Computed values

Calculations on BiCuSO [P4/nmm] (on the lattice of BiCuSeO) with DFT (LDA) (remark: doubtful: the gap is so narrow that the bands may be inverted) yield an electron effective mass of 0.16 m₀.
Calculations on LaScO3 (lanthanum scandium oxide) [P3m1, #156] with DFT-PBEsol yield an electron effective mass of 1.02 m₀.
With DFT-PBEsol, we obtain for Rb3TiF6 (rubidium titanium fluoride) [I4/mmm, #139] a crystallographic density Dx of 3.478 g/cc, a mean NN distance of 2.185 angstrom, a lattice constant a of 6.514 angstrom, a cell parameter along the c axis of 9.413 angstrom and a mean bond length between the Ti site and its 6 nearest neighbours of 1.977 angstrom.
With DFT-PBEsol, we obtain for MgCd3Zn4O8 (magnesium cadmium zinc oxide) [P3m1, #156] ((0001) biaxial strain, ε = +1%) a lattice constant a of 6.786 angstrom, a cell parameter along the c axis of 5.426 angstrom, a crystallographic density Dx of 5.763 g/cc, a mean NN distance of 2.008 angstrom, a shortest bond length from Zn to its first coordination sphere of 1.957 angstrom and a maximum distance from Zn to its first-shell neighbors of 2.047 angstrom.
Calculations on C3Ge5 [P-43m, #215] with DFT-PBEsol yield a formation energy from the elements of 0.60 eV per atom.
With AM05, we obtain for Sc2InAlN4 (scandium indium aluminum nitride) [C2/m, #12] (remark: doubtful) an electron effective mass of 0.62 m₀.
Calculations on intermetallic TiCo2Hg [Fm-3m, #225] (at the lattice parameters of TiCo2Sn) with DFT-r2SCAN (remark: doubtful) yield a density of states within about 0.2 eV of the Fermi energy of 0.967 states/eV per atom, a Fermi-surface average of vF of 3.061 10⁵ m/s, a spin polarisation in the vicinity of the Fermi level of -39.11 %, a shear modulus (VRH average) of 63.75 GPa, an E_VRH of 167.9 GPa and a single-crystal elastic constant C11 of 199.3 GPa.
Calculations on Al4As7Ga4Sb [Pm, #6] (under uniaxial strain of -1% in the [001] direction) with DFT-PBEsol yield a mean atomic volume of 23.4 Å^3/atom.
Calculations on Ruddlesden-Popper distrontium stannate [I4/mmm, #139] ((100) biaxial strain, ε = +1.2%) with DFT-PBEsol yield a lowest Γ-point phonon frequency excluding acoustic modes (imaginary reported as negative) of 73.32 cm^-1.
Calculations on a nanosheet of AlSe (aluminium monoselenide) with DFT (LDA) yield a formation energy from the elements of -0.66 eV per atom.
Calculations on Zr4MgAlC2 (zirconium magnesium aluminum carbide) [P-6m2, #187] with DFT-PBE yield a mean atomic volume of 18.3 Å^3/atom.
Calculations on intermetallic Co6PtNi [P-6m2, #187] (under uniaxial strain of +1% in the [11-20] direction) with WC yield a density of states within about 0.2 eV of the Fermi energy of 0.691 states/eV per atom, a spin polarisation in the vicinity of the Fermi level of -49.65 % and a maximum site-projected spin moment of 1.736 μB.
With MACE-MPA-0 (machine-learned potential), we obtain for rock-salt indium(III) nitride [Fm-3m, #225] (at the lattice parameters of ScN) a shear modulus (VRH average) of 139.1 GPa, an E_VRH of 364.6 GPa, a single-crystal elastic constant C11 of 524.6 GPa, a single-crystal elastic constant C12 of 218.9 GPa, a single-crystal elastic constant C44 of 130.6 GPa and an isotropic Poisson ratio (VRH) of 0.311.
With DFT-r2SCAN, we obtain for A15 triniobium aluminide ((110) biaxial strain, ε = -1%) a crystallographic density Dx of 7.341 g/cc, a mean NN distance of 2.650 angstrom, a shortest bond length from Nb to its first coordination sphere of 2.564 angstrom, a maximum distance from Nb to its first-shell neighbors of 3.251 angstrom and a strain perpendicular to the (110) plane of 1.521 %. In the lab, unstrained Nb3Al (A15, Pm-3n) shows a density of 7.3 g/cm³.
Calculations on intermetallic Ti3Ta3Ru4Cu2 [P-3m1, #164] ((0001) biaxial strain, ε = -2.4%) with DFT-r2SCAN (remark: doubtful) yield a total energy per atom referenced to zero strain of 19.75 meV/atom.
Calculations on Ge3Ni4Si [Pm, #6] with DFT-PBE yield a density of states within about 0.2 eV of the Fermi energy of 0.299 states/eV per atom.
With DFT-PBE, we obtain for Ba4CaSn5O15 (barium calcium tin oxide) [P4/mmm, #123] an electron effective mass of 0.15 m₀.
Calculations on Ta3Nb2VN6 (tantalum niobium vanadium nitride) [P-6, #174] (under uniaxial strain of -1% in the [0001] direction) with DFT-PBE yield a lattice constant a of 5.204 angstrom, a cell parameter along the c axis of 5.702 angstrom, a crystallographic density Dx of 10.72 g/cc, a mean NN distance of 2.075 angstrom, a shortest bond length from N to its first coordination sphere of 2.039 angstrom and a maximum distance from N to its first-shell neighbors of 2.169 angstrom.
With SevenNet-l3i5 (machine-learned potential), we obtain for Pb2ZrTiO6 (lead zirconate titanate 50/50) [Amm2, #38] (remark: without LO-TO splitting) a highest-frequency Γ mode without LO–TO splitting of 776 cm^-1.
Calculations on intermetallic Li2AgPb [F-43m, #216] with PBEsol+D3(BJ) yield a mean atomic volume of 17.1 Å^3/atom. Measurements on Li2AgPb (F-43m) find a volume of 18.61 Å³/atom (diffraction).
With DFT-PBEsol, we obtain for Ge2Ni3PtSi2 [Amm2, #38] a mean atomic volume of 13.1 Å^3/atom.
Calculations on Ta3Si5 (tantalum silicide) [Pmmm, #47] with optB86b-vdW (remark: doubtful: it includes the strain energy of another functional's geometry) yield a formation energy from the elements of -0.22 eV per atom.
Calculations on Rb5CuSe3 (rubidium copper selenide) [P-62m, #189] ((11-20) biaxial strain, ε = +3%) with DFT-r2SCAN (remark: without LO-TO splitting) yield a highest-frequency Γ mode without LO–TO splitting of 180 cm^-1.
With DFT-PBEsol, we obtain for Rb2PtCl6 (rubidium hexachloroplatinate(IV)) [Fm-3m, #225] (at the lattice parameters of K2PtCl6) a mean NN distance of 2.565 angstrom and a mean bond length between the Rb site and its 12 nearest neighbours of 3.435 angstrom.